Calculated properties

Formula  Symmetry  expt.  Theory  Result
HfRh  Pm3̄m  a = 3.227 Å (experimental value quoted from Pearson's Handbook)  r²SCANh  lattice constant a 3.252 Å
akimotoite (MgSiO3)  R-3  a = 4.728, c = 13.558 Å (single crystal, single-crystal X-ray diffraction)  HSE06+D3  lattice constant a 4.692 Å; lattice constant c 13.424 Å